We ran EAM (force field) on Fe$_{2}$NiPdPt$_{2}$ in Cm (uniaxial strain ε = +1.2% along [100]) and found that its V/N is 12.9 Å³/atom.
When MoTi in Cmmm is calculated with PET-MAD-S 1.6 (machine-learned potential), the V/N is 16.0 Å³/atom.
When CoFe$_{2}$Rh in Cmmm is calculated with PBEsol, the V/N is 12.0 Å³/atom.
We ran PET-OMat-S (machine-learned potential) on InGa2N3 in I-4m2 (+1% uniaxial strain along [001]) and found that its V/N is 13.1 Å³/atom.
We ran r2SCAN on AlCuTi$_{2}$ in Cmmm and found that its V/N is 15.1 Å³/atom.
When AlLa$_{3}$ in Pm-3m is calculated with PBEsol, the V/N is 29.1 Å³/atom.
When AsAuF$_{4}$ in Cmmm is calculated with r²SCAN+D3(BJ), the V/N is 16.0 Å³/atom.
We ran LDA on Al$_{4}$In$_{2}$NSb$_{5}$ in P3m1 (at 6 gigapascals) and found that its V/N is 24.7 Å³/atom.
In the lab, unstrained Mg3P2 (Pn-3m) shows a volume of 20.75 Å³/atom (diffraction). We ran PBEsol on Mg3P2 in P-3m1 (+0.5% biaxial strain in the (0001) plane) and found that its V/N is 19.3 Å³/atom.
We ran CHGNet 0.3.0 (machine-learned potential) on D03 Fe$_{3}$Ni (at 6 gigapascals) and found that its V/N is 11.0 Å³/atom.
We ran PBE on Fe$_{3}$GeZr$_{2}$ in P6$_{3}$/mmc and found that its V/N is 14.9 Å³/atom.
When ordered TiGa$_{0.5}$Al$_{0.5}$ in Cmmm ((100) in-plane biaxial strain of +1.5%) is calculated with PET-OMat-S (machine-learned potential), the V/N is 16.3 Å³/atom.
Experimentally, unstrained WS2 (P63/mmc) has a volume of 17.68 Å³/atom (diffraction). We ran CHGNet 0.3.0+D3(BJ) (machine-learned potential) on tungsten disulfide in P6$_{3}$/mmc ((0001) in-plane biaxial strain of +1%) and found that its V/N is 17.9 Å³/atom.
As measured, AlN (P63mc) has a volume of 10.43 Å³/atom (diffraction). We ran PET-OMat-S (machine-learned potential) on aluminum nitride in P6$_{3}$/mmc (NiAs-type before relaxation) and found that its V/N is 8.6 Å³/atom.
We ran r2SCAN on CoPt2NiSi2 in R3m (at 10 GPa) and found that its V/N is 13.1 Å³/atom.
When Al$_{2}$LaLuO$_{6}$ in I-42m ((001) in-plane biaxial strain of -1%) is calculated with PBEsol, the V/N is 10.1 Å³/atom.
We ran rev-vdW-DF2 on Ge$_{2}$Te$_{5}$Y$_{2}$ in P-3m1 ((0001) in-plane biaxial strain of +1.5%) and found that its V/N is 31.5 Å³/atom.
When ordered WSe$_{1.5}$S$_{0.5}$ in R3m is calculated with GFN1-xTB (tight binding) (remark: doubtful: it relaxed to a cell whose proportions differ from the given one's by over 8%), the V/N is 18.2 Å³/atom.
When CrO$_{3}$Ti in R32 ((0001) in-plane biaxial strain of +3%) is calculated with SevenNet-l3i5 (machine-learned potential), the V/N is 11.3 Å³/atom.
When O$_{6}$TiV$_{3}$ in R3 ((0001) in-plane biaxial strain of +1%) is calculated with MACE-MPA-0 (machine-learned potential), the V/N is 10.9 Å³/atom.
When Ba$_{2}$O$_{6}$SnTi in Amm2 is calculated with PBEsol, the V/N is 13.4 Å³/atom.
When As$_{2}$In$_{4}$PSb in Pmm2 is calculated with GFN1-xTB (tight binding), the V/N is 29.0 Å³/atom.
We ran PBEsol on MoO$_{6}$Re in P4/mmm (uniaxial strain ε = +2% along [100]) and found that its V/N is 13.6 Å³/atom.
Measurements on ReB2 (P63/mmc) at ambient pressure find a volume of 9.08 Å³/atom (diffraction). We ran LDA on hexagonal rhenium diboride (at 2 gigapascals) and found that its V/N is 8.8 Å³/atom.
We ran PET-OMat-S (machine-learned potential) on ordered SnS$_{0.8}$Se$_{0.2}$ in I4/mmm and found that its V/N is 25.6 Å³/atom.
When TlCrTaO6 in Ima2 is calculated with PBE+U, the V/N is 16.1 Å³/atom.
In experiments on unstrained CsO (Immm), the volume is 26.11 Å³/atom (diffraction). We ran vdW-DF-C09 on cesium peroxide in Immm ((100) in-plane biaxial strain of -1%) and found that its V/N is 23.9 Å³/atom.
When Al$_{2}$BGaN$_{4}$ in Pmm2 is calculated with PET-MAD-S 1.6 (machine-learned potential), the V/N is 9.4 Å³/atom.
We ran SevenNet-0 (machine-learned potential) on CoMnNiPt in Pmm2 ((100) in-plane biaxial strain of -0.5%) and found that its V/N is 12.2 Å³/atom.
When CdF$_{3}$HMg in Cmcm (at 9 gigapascals) is calculated with PBEsol, the V/N is 11.3 Å³/atom.
When ZrSi4C3Ge2 in R3m (at 9 GPa) is calculated with LDA (remark: doubtful: the cells may differ in a second way, such as a distortion that only some of them made, so their differences needn't come from the stated change), the V/N is 12.8 Å³/atom.
When ordered WS$_{1.5}$Se$_{0.5}$ in Pm is calculated with GFN1-xTB (tight binding), the V/N is 17.4 Å³/atom.